{"compound": "cubic manganese hexafluorozirconate", "space_group": "Fm-3m", "system": "-1% (001) biaxial strain", "method": "PBE0", "mean atomic volume [Å^3/atom]": 17.3}
{"compound": "Al3CuAg2", "space_group": "P3m1", "method": "PBEsol", "mean atomic volume [Å^3/atom]": 15.3}
{"compound": "Mg4SSeTe2", "space_group": "Amm2", "method": "LDA", "mean atomic volume [Å^3/atom]": 27.7}
{"compound": "SnV6Sb", "space_group": "Pm-3", "method": "r²SCAN", "mean atomic volume [Å^3/atom]": 14.9}
{"compound": "PdIrZr6", "space_group": "I4/mmm", "method": "PET-OMat-S (machine-learned potential)", "mean atomic volume [Å^3/atom]": 20.6}
{"compound": "MnP-type nickel monosilicide", "space_group": "Pnma", "system": "+4.5% (001) biaxial strain", "method": "LAK", "mean atomic volume [Å^3/atom]": 12.7, "expt.": "unstrained NiSi (Pnma): volume = 12.10 Å³/atom (diffraction)"}
{"compound": "Zn5CdSe6", "space_group": "P31m", "method": "PET-OMat-S (machine-learned potential)", "mean atomic volume [Å^3/atom]": 24.6}
{"compound": "GaInO3", "space_group": "Cmc21", "system": "uniaxially strained by -1.5% along [100]", "method": "rVV10", "mean atomic volume [Å^3/atom]": 12.9, "expt.": "unstrained GaInO3 (P63/mmc): volume = 11.42 Å³/atom (diffraction)"}